When beta-NaFeO2-type LiGaS2 is calculated with HSE06, the calculated direct band gap is 4.24 eV. In the lab, it shows a band gap of 4.15 eV.
We ran r2SCAN on chromium chloride (CrCl3) in C2/m and found that its unit cell dimension a is 6.009 Å, its b-axis length is 10.405 Å, its lattice constant c is 6.315 Å and its beta is 107.79 deg. When it is measured, a = 5.958, b = 10.333, c = 6.11 Å (powder X-ray diffraction with Si standard, on the paper's own axes).
When Mo2N in I41/amd is calculated with r2SCAN, the single-crystal elastic constant C33 is 420 GPa, the single-crystal elastic constant C44 is 45.3 GPa and the single-crystal elastic constant C66 is 162 GPa.
When wurtz-stannite Cu2ZnSiS4 is calculated with BEEF-vdW, the formation enthalpy is -0.6 eV atom⁻¹.
When chalcopyrite ZnSiP2 is calculated with HSE06+D3, the static dielectric constant is 10. When it is measured, the static permittivity is 11.52 (average over crystal directions).
We ran HSE06 on c-BP and found that its volume is 12 Å3/atom. As measured, it has a volume of 11.77 Å³/atom (diffraction).
We ran r²SCAN+D3 on intermetallic Zr2Co in I4/mcm and found that its unit cell dimension a is 6.284 Å and its lattice constant c is 5.548 Å. Experiment gives it a = 6.367, c = 5.513 Å (CuAl2 type).
When KCu4AsS4 in P21 is calculated with r²SCAN0, the unit cell dimension a is 6.572 Å, the b-axis length is 6.430 Å, the lattice constant c is 9.573 Å and the beta is 103.67 deg.
When potassium silver indium selenide (K2AgIn3Se6) in C2/c (at the r2SCAN+rVV10 geometry) is calculated with LC-ωPBE, the calculated band gap is 6.7 eV.
We ran vdW-DF-cx on Zr2SnC MAX phase and found that its unit cell dimension a is 3.351 Å and its lattice constant c is 14.542 Å. Experimentally, it has a = 3.36, c = 14.6 Å.
We ran PBE0 on huntite-type GdFe3(BO3)4 (at the r2SCAN+U geometry) and found that its calculated direct band gap is 4.54 eV.
We ran PBEsol on NaCl-type CaTe and found that its single-crystal elastic constant C33 is 93.5 GPa, its single-crystal elastic constant C44 is 18.7 GPa and its single-crystal elastic constant C66 is 18.7 GPa.